Simulation summary

We ran r²SCAN on orthorhombic Cd2Zn2PbGeO8 [#25] and found that its V/N is 12.6 Å³/atom.
Measurements on HfSiO4 (I41/amd) find a volume of 10.73 Å³/atom (diffraction). When orthorhombic hafnium silicate [#65] is calculated with PET-OMat-S+D3(BJ) (machine-learned potential), the V/N is 10.2 Å³/atom.
In the lab, In2O3 (R-3c) shows a volume of 12.61 Å³/atom (diffraction). We ran PBEsol on rh-indium oxide and found that its V/N is 12.8 Å³/atom.
When PtPd2NiSiGe3 [Pm] is calculated with PBE, the V/N is 15.8 Å³/atom.
In experiments on TaS2 (P63/mmc), the volume is 19.18 Å³/atom (diffraction). When 2H-TaS2 [P63/mmc] is calculated with LDA, the V/N is 18.4 Å³/atom.
When cubic CaMg3F8 [#221] is calculated with PET-MAD-S 1.6 (machine-learned potential), the V/N is 10.8 Å³/atom.
We ran PBEsol on rhombohedral Co3PtSi4 [#146] and found that its V/N is 11.5 Å³/atom.
We ran PBE on hexagonal Si2GeC [#186] and found that its V/N is 15.5 Å³/atom.
When hexagonal MgCd2Se3 [#186] is calculated with PBE, the V/N is 28.9 Å³/atom.
In the lab, LiF (Fm-3m) shows a volume of 8.17 Å³/atom (diffraction). When CsCl-type lithium fluoride is calculated with PBE, the V/N is 8.3 Å³/atom.
We ran SevenNet-l3i5 (machine-learned potential) on Ga3AlP3As [Cm] and found that its V/N is 21.4 Å³/atom.
We ran r²SCAN on tetragonal TiVC2 [#123] and found that its V/N is 9.5 Å³/atom.
We ran PET-OMat-S+D3(BJ) (machine-learned potential) on trigonal Zn6P3Br2Cl [#157] and found that its V/N is 23.0 Å³/atom.
When monoclinic ordered GeS0.5Te0.5 [#8] is calculated with PET-OMat-S (machine-learned potential), the V/N is 25.0 Å³/atom.
We ran PBE on orthorhombic ordered Si0.5Ge0.5 [#45] and found that its V/N is 20.0 Å³/atom.
When WMoS4 [C2/m] is calculated with PET-OMAD-S+D3(BJ) (machine-learned potential), the V/N is 16.4 Å³/atom.